formula	space group	case	functional	remark	ΔH_f [eV atom⁻¹]	experimental value
RbAuI2Br	P-1	-	GGA-PBEsol	-	-0.89	-
WAsBr	Pm	two-dimensional crystal, 1 layer	PBE+D3(BJ)	-	0.16	-
TiTaSi4	F222	-	LDA	doubtful: it includes the strain energy of another functional's geometry	-0.63	-
α-quartz GeO2	P3221	-	LAK	doubtful: it includes the strain energy of another functional's geometry	-1.80	formation enthalpy = -550 kJ/mol (298 K, thermochemical tables)
In5GaTe3Se3	Cm	two-dimensional crystal, 1 layer	vdW-DF-C09	doubtful: it includes the strain energy of another functional's geometry	-0.31	-
Pd2AuAgCu2Sn2	Pm	-	WC	-	-0.17	-
wollastonite (monocalcium silicate)	P-1	-	GGA-PBEsol	-	-3.12	formation enthalpy = -1631.5 kJ/mol, or -3.3819 eV/atom (wollastonite, 298.15 K)
PdTa2N3Br3	Cm	two-dimensional crystal, 1 layer	LDA	-	-0.86	-